S4 Se4 Sn3 Ti1 (Pm), -3% uniaxial strain along [010] by r2SCAN+rVV10 => calculated energy gap 0.00 eV
tetragonal CHN (I4mm) by MACE-MPA-0+D3(BJ) (machine-learned potential) (remark: doubtful: it relaxed to a cell whose proportions differ from the given one's by over 8%) => volume per atom 11.3 Å3/atom
copper silicide (Cu<sub>7</sub>Si<sub>2</sub>) (P-3m1), at 12 GPa by HSEsol => density of states within about 0.2 eV of the Fermi energy 0.174 states/eV per atom
FeAu<sub>9</sub>Cu<sub>2</sub> intermetallic (P4/mmm) by PET-OMat-S (machine-learned potential) => elastic stiffness c44 28.84 GPa, Poisson's ratio (Hill) 0.429, polycrystalline longitudinal sound velocity 3.175 km/s, transverse sound velocity v<sub>t</sub> of the polycrystalline aggregate 1.122 km/s, Debye temperature from elastic constants 148.8 K
HfGe (P63/mmc) by optB88-vdW => ΔH<sub>f</sub> -0.51 eV per atom
chromium molybdenum oxide (CrMo<sub>2</sub>O<sub>8</sub>) (P-3m1) by r2SCAN+rVV10 => density of states within about 0.4 eV of the Fermi energy 0.298 states/eV per atom, DOS spin polarization near E<sub>F</sub> 99.65 %, maximum local spin moment 2.022 μ_B
Ge1 S6 Sn2 (R-3) by r2SCAN+rVV10 => electron band mass 0.42 m_e
tantalum aluminum carbide (Ta<sub>5</sub>AlC<sub>2</sub>) (P-6m2) by PET-OMAD-S (machine-learned potential) => compression modulus 202 GPa
RuIrNi3Al5 (P-1), P-1 order with 67% unlike pairs by BEEF-vdW (remark: doubtful: it includes the strain energy of another functional's geometry) => energy per atom referenced to the Cm atomic arrangement 1.274 meV per atom
MnPtNi2 (P4/mmm) by optB88-vdW => density of states within about 0.2 eV of the Fermi energy 1.044 states/eV per atom, mean magnitude of the group velocity on the Fermi surface 2.765 10⁵ m/s, DOS spin polarization near E<sub>F</sub> 15.99 %, maximum local spin moment 3.193 μ_B
Ge3 S1 Se2 Te3 (P3m1) by r2SCAN+rVV10 => ΔH<sub>f</sub> -0.02 eV per atom
WAs2 (C2/m) by PET-MAD-S 1.6 (machine-learned potential) => volume per atom 17.1 Å3/atom
zirconium aluminum phosphide (Zr<sub>3</sub>AlP) (Cmcm) by PBEsol (remark: without LO-TO splitting) => highest phonon wavenumber at q = 0 (without LO–TO splitting) 458 cm⁻¹
cubic boron nitride, +2% biaxial strain in the (111) plane, other dimensions held by LDA => calculated E<sub>g</sub> (direct) 8.434 eV [experimental value: BN (hexagonal (layered), P63/mmc): smallest direct gap = 6.42 eV (film, 300 K, photocurrent excitation spectroscopy)]
C<sub>10</sub>H<sub>24</sub>Cu<sub>2</sub>N<sub>4</sub>O<sub>8</sub> (P-1), at 2 GPa by SCAN+rVV10 (remark: not the ground state) => maximum local spin moment 0.637 μ_B
Mn5Ni (Amm2) by r²SCAN => density of states within about 0.2 eV of the Fermi energy 1.264 states/eV per atom
C<sub>6</sub>H<sub>8</sub>N<sub>8</sub>O<sub>8</sub> (C2/m), at 4.5 GPa by HSE06+D3 => a 11.96 Å, b-axis length 9.599 Å, c 4.867 Å, volumetric mass density 2.135 g cm⁻³, average nearest-neighbour interatomic distance 1.192 Å, shortest N–neighbor distance in the first coordination shell 1.011 Å [experimental value: C6H8N8O8 (C2/m): a = 12.194, b = 9.883, c = 5.213 Å (294 K, X-ray diffraction, on the paper's own axes)]
gallium aluminum antimonide (Ga<sub>5</sub>Al<sub>2</sub>Sb<sub>7</sub>) (I-4m2), -2.4% uniaxial strain along [001] by r²SCAN => hole eff. mass (directional harmonic avg.) 0.100 m_e, E(ε) − E(0) 3.265 meV per atom, stress along the uniaxial loading direction (positive for tension) -1.442 GPa
LaCo<sub>2</sub>Zn<sub>2</sub> intermetallic (I4/mmm), on the lattice of LaPt2Zn2 by LDA => calculated energy gap 0.00 eV
magnesium cadmium tin selenide (Mg<sub>2</sub>CdSnSe<sub>4</sub>) (C2) by HLE17 => calculated energy gap 0.00 eV
Ni<sub>2</sub>AgAl<sub>4</sub> intermetallic (R-3m) by MACE-MPA-0 (machine-learned potential) => elastic stiffness c44 29.58 GPa, Poisson's ratio (Hill) 0.320, polycrystalline longitudinal sound velocity 5.110 km/s, transverse sound velocity v<sub>t</sub> of the polycrystalline aggregate 2.631 km/s, Debye temperature from elastic constants 345.5 K
Ga2 S1 Se2 (R3m) by sX-LDA (remark: doubtful: the cells may differ in a second way, such as a distortion that only some of them made, so their differences needn't come from the stated change) => calculated energy gap 1.53 eV
AlB2Sb3 (P63mc) by AM05 => density of states within about 0.4 eV of the Fermi energy 0.155 states/eV per atom
NaTaI6 (C2/m), -2% biaxial strain in the (010) plane by HSE06+D3 => longest center-to-vertex distance in the Na coordination polyhedron 3.265 Å, ε<sub>⊥</sub> (normal to the (010) plane) 0.837 %
iron gallium carbide (Fe<sub>3</sub>GaC<sub>2</sub>) (P6<sub>3</sub>/mmc) by PET-OMat-S (machine-learned potential) (remark: without LO-TO splitting) => highest phonon wavenumber at q = 0 (without LO–TO splitting) 622 cm⁻¹
Pb2 Se1 Sr1 Te2 (Immm) by LDA => volume per atom 32.0 Å3/atom
Ti<sub>2</sub>Al<sub>3</sub>Ir<sub>3</sub> intermetallic (R-3m) by LDA (remark: doubtful: it includes the strain energy of another functional's geometry) => ΔH<sub>f</sub> -0.69 eV per atom
CoPt<sub>5</sub> intermetallic (C2/m), at 16 GPa by PBEsol+DMFT => largest paramagnetic-state d-shell local moment at long times 1.497 μ_B, max. d-shell μ<sub>inst</sub> 1.865 μ_B, mass enhancement factor 2.143
La<sub>3</sub>YIn<sub>4</sub> intermetallic (P4/mmm), +4.5% uniaxial strain along [100], other dimensions held by MACE-MPA-0 (machine-learned potential) => E(ε) − E(0) 9.448 meV per atom, stress along the uniaxial loading direction (positive for tension) 2.098 GPa
zirconium hafnium chromium nitride (Zr<sub>4</sub>HfCrN<sub>6</sub>) (C2/m) by PBEsol+DMFT => largest paramagnetic-state d-shell local moment at long times 1.473 μ_B, max. d-shell μ<sub>inst</sub> 2.306 μ_B, mass enhancement factor 2.470
gold niobium telluride (Au<sub>3</sub>NbTe<sub>4</sub>) (P-42m) by r²SCAN => volume per atom 28.8 Å3/atom
F1 H1 Mg1 (I4<sub>1</sub>md) by r²SCAN => calculated energy gap 5.85 eV